## Y2V2O7 (space group Fd-3m)
r2SCAN results
enthalpy of formation: -3.25 eV atom⁻¹

## NaBF4 (sodium tetrafluoroborate) (space group P6_422, #181)
PBE results
enthalpy of formation: -2.95 eV atom⁻¹
measured: NaBF4 (Cmcm): formation enthalpy = -1845 kJ/mol (298 K, Kubaschewski's thermochemical tables)

## Ag4Ni3MnO8 (space group R-3m)
r2SCAN results
largest site-resolved magnetic moment: 2.59 μ_B
magnetic polarization J: 0.44 T
magnitude of the spin polarization at the Fermi level: 100 %
lowest energy among non-FM spin configurations, referenced to FM: 6.9 meV per magnetic atom

## CaSiF6 (calcium hexafluorosilicate) (space group Fm-3m, #225)
r2SCAN results
V/N: 15.2 Å³/atom

## C2 La1 Li1 N4 (space group P2_1/m, #11)
r2SCAN results
remark: without LO-TO splitting
highest-frequency Γ mode without LO–TO splitting: 2076 cm⁻¹

## Ca1 P2 Pb1 Se6 (space group Pc, #7)
r2SCAN+rVV10 results
calculated direct gap Eg^dir: 2.34 eV

## lead yttrium fluoride PbYF5 (space group P2_1/m, #11)
r2SCAN+rVV10 results
density: 6.92 g/cc
energy above the convex hull of competing phases: 53 meV atom⁻¹
E_coh per atom: 5.37 eV atom⁻¹

## strontium neodymium telluride SrNd2Te4 (space group I-42d, #122)
PBE results
remark: 4f moments left out
magnetic moment per atom: 0.00 μB/atom